First-principles data

r²SCAN predicts that rhombohedral ordered ZnS0.6Se0.4 [No. 160] (ε_[0001] = -2.25%, uniaxial) has an a of 3.906 angstrom, a length of lattice vector c of 46.65 angstrom, a theoretical density of 4.695 g/cm^3, a mean NN distance of 2.348 angstrom, a minimum distance from Se to its nearest neighbors of 2.407 angstrom and a longest Se–X distance (X = first-shell neighbor) of 2.434 angstrom.
r²SCAN gives tetragonal Nb4Al3 [No. 139] (under biaxial strain of -3% in the (001) plane) an a of 3.328 angstrom, a length of lattice vector c of 21.18 angstrom, a theoretical density of 6.407 g/cm^3, a mean NN distance of 2.753 angstrom, a minimum distance from Nb to its nearest neighbors of 2.720 angstrom and a longest Nb–X distance (X = first-shell neighbor) of 3.328 angstrom.
Measurements on ZnS (phase not stated) find a density of 4 g/cm³. HSE06 gives trigonal ZnS [No. 156] an a of 3.836 angstrom, a length of lattice vector c of 68.92 angstrom, a theoretical density of 4.053 g/cm^3, a mean NN distance of 2.349 angstrom, a minimum distance from S to its nearest neighbors of 2.349 angstrom and a longest S–X distance (X = first-shell neighbor) of 2.352 angstrom.
r²SCAN predicts that tetragonal ordered HfVSi0.5Ge0.5 [No. 107] has an a of 3.681 angstrom, a length of lattice vector c of 14.27 angstrom, a theoretical density of 9.611 g/cm^3 and a mean NN distance of 2.616 angstrom.
When TeO2 (Pbca) is measured, a = 5.464, b = 5.607, c = 12.035 Å (diffraction, on the paper's own axes) and the density is 5.9 g/cm³ (orthorhombic, 298 K). HSE06+D3 predicts that beta-TeO2 has an a of 5.458 angstrom, a unit-cell parameter b of 5.593 angstrom, a length of lattice vector c of 12.34 angstrom, a theoretical density of 5.629 g/cm^3, a mean NN distance of 1.893 angstrom and a minimum distance from O to its nearest neighbors of 1.889 angstrom.
PBEsol predicts that Nd2FeCoO6 [P4/mmm] (at 5 GPa) has an a of 3.734 angstrom, a length of lattice vector c of 7.376 angstrom, a theoretical density of 8.060 g/cm^3, a mean NN distance of 2.000 angstrom, a minimum distance from Fe to its nearest neighbors of 1.854 angstrom and a longest Fe–X distance (X = first-shell neighbor) of 1.867 angstrom.
PBEsol predicts that MnNi2As [P4/mmm] (-2.4% biaxial strain in the (001) plane) has an a of 3.485 angstrom, a length of lattice vector c of 3.720 angstrom, a theoretical density of 9.086 g/cm^3, a mean NN distance of 2.464 angstrom, a minimum distance from Ni to its nearest neighbors of 2.464 angstrom and a longest Ni–X distance (X = first-shell neighbor) of 2.549 angstrom.
r²SCAN predicts that orthorhombic V6Cr2Mo3In [No. 71] (6 GPa) has an a of 4.264 angstrom, a unit-cell parameter b of 6.056 angstrom, a length of lattice vector c of 12.68 angstrom, a theoretical density of 8.241 g/cm^3, a mean NN distance of 2.539 angstrom and a minimum distance from Mo to its nearest neighbors of 2.518 angstrom.
r²SCAN predicts that monoclinic CaO6Br2 [No. 15] has an a of 11.57 angstrom, a unit-cell parameter b of 7.727 angstrom, a length of lattice vector c of 7.738 angstrom, a theoretical density of 3.609 g/cm^3, a mean NN distance of 1.756 angstrom and a β (conventional cell) of 128.1 deg.
HSE06+D3 predicts that orthorhombic VNO2F6 [No. 65] has an a of 7.081 angstrom, a unit-cell parameter b of 6.736 angstrom, a length of lattice vector c of 5.464 angstrom, a theoretical density of 2.688 g/cm^3 and a mean NN distance of 1.578 angstrom.
r²SCAN predicts that RuCuAl4 [P4/mmm] (+2.25% biaxial strain in the (001) plane) has an a of 4.205 angstrom, a length of lattice vector c of 5.662 angstrom, a theoretical density of 4.519 g/cm^3, a mean NN distance of 2.529 angstrom, a minimum distance from Al to its nearest neighbors of 2.527 angstrom and a longest Al–X distance (X = first-shell neighbor) of 2.543 angstrom.
r²SCAN gives monoclinic LuMoO4 [No. 15] an a of 6.897 angstrom, a unit-cell parameter b of 10.86 angstrom, a length of lattice vector c of 5.034 angstrom, a theoretical density of 7.862 g/cm^3, a mean NN distance of 1.935 angstrom and a β (conventional cell) of 131.4 deg.
PBEsol gives HgGeSe [Pmn21] (+3.6% biaxial strain in the (001) plane) an a of 3.879 angstrom, a unit-cell parameter b of 7.365 angstrom, a theoretical density of 7.375 g/cm^3, a mean NN distance of 2.765 angstrom and a longest Ge–X distance (X = first-shell neighbor) of 3.088 angstrom.
r²SCAN gives PtNi2Ga [I-4m2] (at 7.5 GPa) an a of 3.713 angstrom, a length of lattice vector c of 7.010 angstrom, a theoretical density of 13.13 g/cm^3, a mean NN distance of 2.553 angstrom, a minimum distance from Ga to its nearest neighbors of 2.553 angstrom and a longest Ga–X distance (X = first-shell neighbor) of 2.625 angstrom.
As measured, Sr2SnO4 (K2MgF4 type, I4/mmm) at ambient pressure has a = 4.037, c = 12.53 Å. HSE06 predicts that Ruddlesden-Popper Sr2SnO4 [No. 139] (3 GPa) has an a of 4.026 angstrom, a length of lattice vector c of 12.54 angstrom, a theoretical density of 5.851 g/cm^3, a mean NN distance of 2.129 angstrom, a minimum distance from Sr to its nearest neighbors of 2.380 angstrom and a longest Sr–X distance (X = first-shell neighbor) of 2.380 angstrom.
PBEsol gives trigonal Cr4ZrSe8 [No. 164] (under biaxial strain of +1.5% in the (0001) plane) an a of 7.202 angstrom, a length of lattice vector c of 5.727 angstrom, a theoretical density of 6.010 g/cm^3, a mean NN distance of 2.524 angstrom, a minimum distance from Zr to its nearest neighbors of 2.683 angstrom and a longest Zr–X distance (X = first-shell neighbor) of 2.864 angstrom.
PBEsol gives triclinic Ba2Cu2Cd2Te5 [No. 2] an a of 4.564 angstrom, a unit-cell parameter b of 8.041 angstrom, a length of lattice vector c of 10.24 angstrom, a theoretical density of 6.317 g/cm^3 and a mean NN distance of 2.811 angstrom.
r2SCAN+D3(BJ) gives C10H4Cl4N2O2 [C2/c] (at 6 GPa) an a of 16.86 angstrom, a unit-cell parameter b of 3.670 angstrom, a length of lattice vector c of 16.74 angstrom, a theoretical density of 2.311 g/cm^3, a mean NN distance of 1.341 angstrom and a minimum distance from C to its nearest neighbors of 1.078 angstrom.
r²SCAN gives tetragonal Ir2CoAl3 [No. 123] an a of 2.954 angstrom, a length of lattice vector c of 8.781 angstrom, a theoretical density of 11.36 g/cm^3 and a mean NN distance of 2.532 angstrom.
PBEsol gives cubic ordered K0.5Rb0.5UO3 [No. 225] (ε_[111] = +3%, uniaxial) an a of 8.624 angstrom, a theoretical density of 7.223 g/cm^3, a mean NN distance of 2.326 angstrom, a minimum distance from Rb to its nearest neighbors of 3.008 angstrom, a longest Rb–X distance (X = first-shell neighbor) of 3.089 angstrom and a mean lateral strain ε_lat of -1.005 %.
Measurements on C18H10Cl2 (P-1) find a = 3.861, b = 8.664, c = 19.686 Å (single crystal, 293 K, single-crystal X-ray diffraction, on the paper's own axes). HSE06+D3 predicts that triclinic C18H10Cl2 [No. 2] has an a of 3.895 angstrom, a unit-cell parameter b of 8.582 angstrom, a length of lattice vector c of 19.56 angstrom, a theoretical density of 1.534 g/cm^3, a mean NN distance of 1.207 angstrom and a minimum distance from Cl to its nearest neighbors of 1.717 angstrom.
PBEsol predicts that orthorhombic Fe2CoCuB4 [No. 44] (ε_[100] = -0.8%, uniaxial) has an a of 2.875 angstrom, a unit-cell parameter b of 2.985 angstrom, a length of lattice vector c of 14.61 angstrom, a theoretical density of 7.348 g/cm^3, a mean NN distance of 1.939 angstrom and a minimum distance from Fe to its nearest neighbors of 2.000 angstrom.
In the lab, Ca3WO6 (P21/c) shows a = 5.54, b = 5.79 Å (powder XRD, on the paper's own axes). r²SCAN gives double perovskite Ca3WO6 (ε_[100] = +2.4%, uniaxial) an a of 5.678 angstrom, a unit-cell parameter b of 5.786 angstrom, a length of lattice vector c of 9.767 angstrom, a theoretical density of 5.073 g/cm^3, a mean NN distance of 2.053 angstrom and a minimum distance from W to its nearest neighbors of 1.928 angstrom.
PBEsol gives ScInPbBr6 [P312] an a of 7.333 angstrom, a length of lattice vector c of 6.727 angstrom, a theoretical density of 4.487 g/cm^3 and a mean NN distance of 2.750 angstrom.
r2SCAN+rVV10 predicts that SnPtS3Te [P3m1] has an a of 3.688 angstrom, a length of lattice vector c of 11.70 angstrom, a theoretical density of 6.476 g/cm^3 and a mean NN distance of 2.554 angstrom.
r²SCAN gives rhombohedral In3Te2 [No. 166] an a of 4.376 angstrom, a length of lattice vector c of 28.02 angstrom, a theoretical density of 6.428 g/cm^3, a mean NN distance of 3.084 angstrom, a minimum distance from In to its nearest neighbors of 3.055 angstrom and a longest In–X distance (X = first-shell neighbor) of 3.211 angstrom.
PBEsol gives monoclinic ordered MnSi0.5Ge0.5 [No. 4] (under biaxial strain of +0.8% in the (001) plane) an a of 4.592 angstrom, a unit-cell parameter b of 4.590 angstrom, a length of lattice vector c of 4.536 angstrom, a theoretical density of 7.315 g/cm^3, a mean NN distance of 2.311 angstrom and a minimum distance from Ge to its nearest neighbors of 2.337 angstrom.
r²SCAN gives monoclinic Rb2PbI4 [No. 12] an a of 15.04 angstrom, a unit-cell parameter b of 4.812 angstrom, a length of lattice vector c of 10.08 angstrom, a theoretical density of 4.553 g/cm^3, a mean NN distance of 3.379 angstrom and a β (conventional cell) of 117.7 deg.
r²SCAN gives tetragonal YHfIr2 [No. 123] an a of 3.207 angstrom, a length of lattice vector c of 7.252 angstrom, a theoretical density of 14.51 g/cm^3 and a mean NN distance of 2.843 angstrom.
r²SCAN gives tetragonal UWN4 [No. 123] (under biaxial strain of +0.5% in the (001) plane) an a of 3.614 angstrom, a length of lattice vector c of 5.052 angstrom, a theoretical density of 12.03 g/cm^3, a mean NN distance of 2.180 angstrom, a minimum distance from N to its nearest neighbors of 2.168 angstrom and a longest N–X distance (X = first-shell neighbor) of 2.656 angstrom.
r2SCAN+D3(BJ) gives trigonal SnPt4S7Se3 [No. 156] (1.5 GPa) an a of 3.617 angstrom, a length of lattice vector c of 25.48 angstrom, a theoretical density of 7.825 g/cm^3, a mean NN distance of 2.450 angstrom, a minimum distance from Se to its nearest neighbors of 2.475 angstrom and a longest Se–X distance (X = first-shell neighbor) of 2.646 angstrom.
HSE06+D3 predicts that monoclinic C12H8AgN5O3 [No. 5] (6 GPa) has an a of 26.09 angstrom, a unit-cell parameter b of 6.052 angstrom, a length of lattice vector c of 3.305 angstrom, a theoretical density of 2.432 g/cm^3, a mean NN distance of 1.188 angstrom and a minimum distance from Ag to its nearest neighbors of 2.205 angstrom.